Computed values

CsNaOsO4 (I-4), +2% uniaxial strain along [001], other dimensions held; PBEsol; electron effective mass m* 3.86 m0
PbMgPF (P4/nmm); GLLB-SC; electron effective mass m* 0.42 m0
Pb3Cd2S5 (I4/mmm), +0.75% (100) biaxial strain; PBEsol; electron effective mass m* 0.24 m0
TaF5 (P4/n); r2SCAN; electron effective mass m* 2.36 m0
Sr2MnF6 (Cmce), on the lattice of Sr2CuF6; PBEsol; electron effective mass m* 1.17 m0
SrMoS4 (I41/amd), +1.5% biaxial strain in the (001) plane; r2SCAN; electron effective mass m* 0.61 m0
C2HgN2Se2 (C2/m); HSE06+D3; electron effective mass m* 0.63 m0
C28H30O2S2 (P-1); rVV10; electron effective mass m* 1.86 m0
InSe, two-dimensional (2D) nanosheet, +1.6% uniaxial strain along the shortest lattice vector, other dimensions fixed; PBEsol; electron effective mass m* 0.17 m0
ordered CdS0.75Se0.25 (Pm); HSE06; electron effective mass m* 0.15 m0
Tl2O (R-3m), uniaxial strain ∥ [11-20]: +0.75%; r²SCAN+D3(BJ) (remark: doubtful); electron effective mass m* 0.18 m0
C6N6O3 (P2_1), under 6 GPa pressure; r²SCAN+D4 (remark: doubtful); electron effective mass m* 2.17 m0
CaMgTi4O10 (Amm2); PBEsol (remark: doubtful); electron effective mass m* 1.24 m0
MgCdSn2Sb4 (I-4); r2SCAN; electron effective mass m* 0.03 m0
C14H6Br2O2 (P-1), under 4 GPa pressure; rVV10 (remark: doubtful); electron effective mass m* 2.11 m0
CaO, -1.2% (110) biaxial strain; HSE06 (remark: doubtful); electron effective mass m* 0.54 m0 [measured: unstrained CaO (phase not stated): electron mass = 0.68 m_e (700 to 800 K, polaron, Hall mobility)]
InAl3P3Sb (Pmm2), under uniaxial strain of +2% in the [001] direction, other dimensions fixed; r2SCAN; electron effective mass m* 0.31 m0
ordered In0.5Ga0.5P (P3m1), -1.5% (0001) biaxial strain; GLLB-SC; electron effective mass m* 0.12 m0 [measured: In0.5Ga0.5P (alloy, F-43m): electron mass = 0.092 m_e (film, optically detected cyclotron resonance)]
zinc-blende Si0.5Sn0.5, -0.75% (111) biaxial strain; GLLB-SC (remark: doubtful); electron effective mass m* 0.14 m0
C6H22Br4N2Sn (P-1), under 2 GPa pressure; EV93; electron effective mass m* 1.33 m0
ordered Ge0.2Si0.8C (P3m1); r2SCAN; electron effective mass m* 0.36 m0
CaAl2S4 (I422), +1.6% uniaxial strain along [100], other dimensions held; PBEsol; electron effective mass m* 0.49 m0
K3BP2 (C2/c); LDA; electron effective mass m* 0.67 m0
Sn2ZrPbO6 (P4mm); mTASK; electron effective mass m* 0.36 m0